First-principles data

- tetragonal BaNi2As2 (space group I4/mmm): DFT (r2SCAN) mean atomic volume 20 A^3/atom
- BaCa(O2)2 (space group P-1): TASK calculated smallest vertical gap minus fundamental gap at the TASK level 0.00 eV
- ZnSb4(NH3)6S7 (space group P-1): r2SCAN+D4 shear modulus of elasticity 9 GPa, Young's modulus 23 GPa
- Rb2Zr3Te6 (rubidium zirconium telluride) (space group C2/m): DFT (r2SCAN) calculated band gap 0.0 eV
- Ca7SiN6 (space group Pbcn): DFT (r2SCAN) ρ 3.07 g/cm3, energy above the lowest-energy combination of other phases -12 meV/atom, cohesion energy 4.59 eV per atom
- BaLaGaO4 (barium lanthanum gallium oxide) (space group P212121): hybrid DFT (HSE06) calculated band gap 5.6 eV
- TaVC (space group P3m1): r2SCAN+rVV10 mean atomic volume 12 A^3/atom
- Sr2Au2Bi (space group Cmmm): r2SCAN+rVV10 elongation of the crystal's equilibrium form 1.16, equilibrium crystal shape (ECS) flatness 1.061, area fraction of the dominant facet family in the Wulff shape 27 %, area-weighted mean surface energy from the Wulff construction 0.75 J m-2, 5 nm particle formation energy -0.701 eV per atom, sphericity of the Wulff shape 0.94
- Ho-Zn-In compound Ho5ZnIn4 (space group P4/mmm), (001) face: DFT (r2SCAN) surface energy γ 1.3 J m-2
- N6SO2 (space group C2/c), (100) face: r2SCAN+rVV10 surface energy γ 0.1 J m-2
- ScSi3 (scandium silicide) (space group Cmcm), O_i: DFT (r2SCAN) binding energy (BE) of one additional O atom 2.45 eV, relaxation volume of one O interstitial 14.1 Å³, O-induced change in net cell magnetic moment (one atom added) 0.00 μ_B
- MgGeTeO6 (space group P-31c): DFT (r2SCAN) calculated band gap 3.5 eV
- Co7HgSr16Te8O48 (space group P-1): r2SCAN+U (remark: the magnetic order is undecided) net spin moment 0.0 Bohr magnetons per atom
- Ba3ZnO4 (barium zinc oxide) (space group R-3c): hybrid DFT (HSE06) calculated band gap 3.5 eV
- AgZn2O(BO3) (space group P21/c): r2SCAN, with faces that a learned potential relaxed and DFT didn't E_form of a 5 nm particle from MLFF-relaxed slabs not re-relaxed in DFT -1.512 eV per atom
- ordered Tl3Hg0.875Cd0.125Br5 (space group I-4m2), (112) face: DFT (r2SCAN) surface energy γ 0.1 J m-2
- Fe3Co5 (space group Cmmm): DFT (r2SCAN) net spin moment 2.3 Bohr magnetons per atom
- L12 Fe3Pt (space group Pm-3m): DFT (r2SCAN) minimum anti-site pair energy 0.43 eV
- NbPdGe (space group Pnma), (111) surface: DFT (r2SCAN) surface energy γ 1.8 J m-2
- wurtzite zinc telluride (space group P63mc): evGW0 calculated band gap 2.8 eV [measured: ZnTe (P63mc): band gap 2.3 eV (nanostructure, micro-photoluminescence of single nanowires at room temperature)]
- magnesium zirconium trioxide (MgZrO3) (space group R3c), (11-20) face: DFT (r2SCAN) surface energy γ 1.7 J m-2
- CdCu2GeTeS3 (space group Cm): r2SCAN with spin-orbit coupling valence-band-edge spin splitting calculated with r²SCAN 8 meV, VBM k-linear spin-splitting strength (r2SCAN+SOC) 0.48 eV Å, relative weight of the Rashba component in the r2SCAN valence-band-edge spin texture 69 %, r²SCAN VB-edge uniaxial spin fraction 95 %, r2SCAN overall share of valence-band-edge spins along a single axis 91 %
- Hf3BN2 (space group Immm), O_i: DFT (r2SCAN) binding energy (BE) of one additional O atom 1.15 eV, relaxation volume of one O interstitial 9.0 Å³, O-induced change in net cell magnetic moment (one atom added) 0.00 μ_B
- Sr2MnAs2 (strontium manganese arsenide) (space group Cmc21): DFT (r2SCAN) maximum local magnetic moment 4.16 μ_B, μ_0M_s 0.00 T, lowest energy among non-FM spin configurations, referenced to FM -72 meV per magnetic atom